PbZrO3 (space group R-3) / HSE06 (remark: doubtful: it relaxed to a cell whose proportions differ from the given one's by over 8%) / volume: 19 Å³ per atom; vs observed: PbZrO3 (Pbam): volume 14.25 Å³/atom (300 K, diffraction)
monoclinic BiSbSTe<sub>2</sub> (space group Cm) / HSE06 (remark: doubtful: it includes the strain energy of another functional's geometry) / formation energy: 0.1 eV per atom